When Ga7PAs6 in R3m is calculated with PBE, the volume per atom is 23 Å³/atom.
When Pb2TiNbO6 in Pmm2 is calculated with WC, the near-Fermi-level density of states (DOS, window half-width ≈ 0.2 eV) is 0.241 states/eV per atom.
We ran r2SCAN+rVV10 on NbW3S2Se6 in P3m1 and found that its near-Fermi-level density of states (DOS, window half-width ≈ 0.4 eV) is 0.218 states/eV per atom.
When Ba2FeWO6 in Fm-3m is calculated with PBEsol, the near-Fermi-level density of states (DOS, window half-width ≈ 0.2 eV) is 0.224 states/eV per atom, the electron spin polarization in an energy window around EF is -100 %, the isotropic shear modulus μ (Hill approximation) is 74.32 GPa, the Young's modulus (Voigt–Reuss–Hill average) is 191.8 GPa, the elastic constant C11 is 229.9 GPa and the elastic constant C12 is 113.9 GPa.
Measurements on ScN (Fm-3m) find a static permittivity of 29.5 (film, spectroscopic ellipsometry). When h-ScN in P63/mmc is calculated with PBEsol (remark: doubtful), the static relative permittivity is 34.
When β-MnNi (at 1.5 GPa) is calculated with r2SCAN, the near-Fermi-level density of states (DOS, window half-width ≈ 0.2 eV) is 0.501 states/eV per atom, the average Fermi velocity is 4.754 10⁵ m/s, the electron spin polarization in an energy window around EF is -39.61 % and the largest local spin magnetic moment μ_spin is 3.817 μB.
When ordered Hf0.5Zr0.5O2 in Pban is calculated with HSE06@PBE, the computed energy band gap is 6.2 eV.
We ran PBEsol on Sc3Y2N5 in C2/m (+0.75% biaxial strain in the (001) plane) and found that its maximum first-shell Y–neighbour separation r_max is 2.401 Å and its ε⊥ (normal to the (001) plane) is -0.370 %.
When LiAuF6 in R-3 (+1.6% biaxial strain in the (0001) plane) is calculated with PBEsol, the computed energy band gap is 2.1 eV.
We ran r2SCAN+rVV10 on SnPbBr4 in P4/nmm and found that its harmonic average of the effective mass of holes over crystal directions is 1.106 m_0.
When Sn2AlAuO6 in Pmm2 (at 5 GPa) is calculated with PBEsol (remark: doubtful), the near-Fermi-level density of states (DOS, window half-width ≈ 0.2 eV) is 0.161 states/eV per atom.
When MgLa2Ge3Si3 in Amm2 is calculated with revPBE, the near-Fermi-level density of states (DOS, window half-width ≈ 0.2 eV) is 0.345 states/eV per atom.